AgKTa2S6 [Cmmm, No. 65]
functional: r2SCAN
volume: 21.2 Å³ per atom

Ru [Fm-3m]
functional: PET-OMAD-S (machine-learned potential)
volume: 13.4 Å³ per atom
measured: Ru (P63/mmc): volume 13.55 Å³/atom (diffraction)

Co3NiAl4 [R3, No. 146]
functional: CHGNet 0.3.0 (machine-learned potential)
volume: 12.2 Å³ per atom

ordered W0.5Mo0.5O2 [P-6m2, No. 187]
functional: PET-MAD-S 1.6+D3(BJ) (machine-learned potential)
volume: 11.6 Å³ per atom

BaFe2S3 [Cmcm, No. 63], +0.75% uniaxial strain along [100]
functional: PET-MAD-S 1.6 (machine-learned potential)
volume: 19.9 Å³ per atom
measured: unstrained BaFe2S3 (Cmcm): volume 21.70 Å³/atom (diffraction)

Mg5ZnS6 [Cmmm, No. 65]
functional: PBE+D4
volume: 17.3 Å³ per atom

NiSnAs2 [R3m], +2% uniaxial strain along [11-20]
functional: PBE
volume: 23.6 Å³ per atom

SnGe2N4 [P21/m, No. 11], -0.5% biaxial strain in the (100) plane
functional: r2SCAN
volume: 13.7 Å³ per atom

rock-salt TiN [Fm-3m], -1% biaxial strain in the (110) plane
functional: PBEsol
volume: 9.2 Å³ per atom
measured: unstrained TiN (Fm-3m): volume 9.51 Å³/atom (diffraction)

HfSiTe [P4/nmm], +1.5% uniaxial strain along [110]
functional: PBE+D3(BJ)
volume: 20.9 Å³ per atom
measured: unstrained HfSiTe (P4/nmm): volume 21.84 Å³/atom (diffraction)

NbCrC [P3m1, No. 156]
functional: SevenNet-l3i5 (machine-learned potential)
volume: 12.3 Å³ per atom

cubic Rb3Bi [Fm-3m], -0.75% uniaxial strain along [111]
functional: r2SCAN
volume: 45.3 Å³ per atom

LaAlTa2S8 [C2, No. 5]
functional: r2SCAN
volume: 23.0 Å³ per atom

ScTaInC [P-3m1, No. 164], P3m1 order with 0% unlike pairs
functional: SevenNet-l3i5 (machine-learned potential)
volume: 17.0 Å³ per atom

CuBiBr4 [R-3m, No. 166]
functional: r2SCAN
volume: 28.7 Å³ per atom

Ge2SiN4 [P21/m, No. 11], -3% biaxial strain in the (001) plane
functional: PBE
volume: 11.5 Å³ per atom

YTaO4 [P-4m2]
functional: PBE
volume: 11.6 Å³ per atom
measured: YTaO4 (P2/c): volume 12.22 Å³/atom (diffraction)

CaMnO2 [C2/m, No. 12], -0.8% biaxial strain in the (001) plane
functional: PET-OMat-S (machine-learned potential)
volume: 12.5 Å³ per atom

TiCoCuPt [P4mm]
functional: PBEsol
volume: 13.0 Å³ per atom

CrB-type ZrPt
functional: PET-MAD-S 1.6 (machine-learned potential)
volume: 19.2 Å³ per atom
measured: ZrPt (Pm-3m): volume 18.13 Å³/atom (diffraction)

ordered W0.5Mo0.5S1.5Se0.5 [P3m1, No. 156]
functional: GFN1-xTB (tight binding)
volume: 17.7 Å³ per atom

CoNiO2 [P4/mmm, No. 123]
functional: MACE-MPA-0 (machine-learned potential)
remark: not the ground state
volume: 9.9 Å³ per atom

Ge2Si [P-3m1, No. 164]
functional: PET-OMat-S (machine-learned potential)
volume: 22.6 Å³ per atom

In3AlP3As [Amm2]
functional: LDA
volume: 19.5 Å³ per atom